Simulation summary

r²SCAN run on orthorhombic CsPbBr3 [Pnma] finished: hole effective mass (harmonic mean over directions) = 1.567 m₀; vs experimental value: hole mass = 0.24 m_e (single crystal, angle-resolved photoelectron spectroscopy)
PET-MAD-S 1.6 (machine-learned potential) run on ordered Hf₀.₇₅Zr₀.₂₅N [Pm3̄m] (remark: without LO-TO splitting) finished: highest Γ-point phonon frequency = 501 cm-1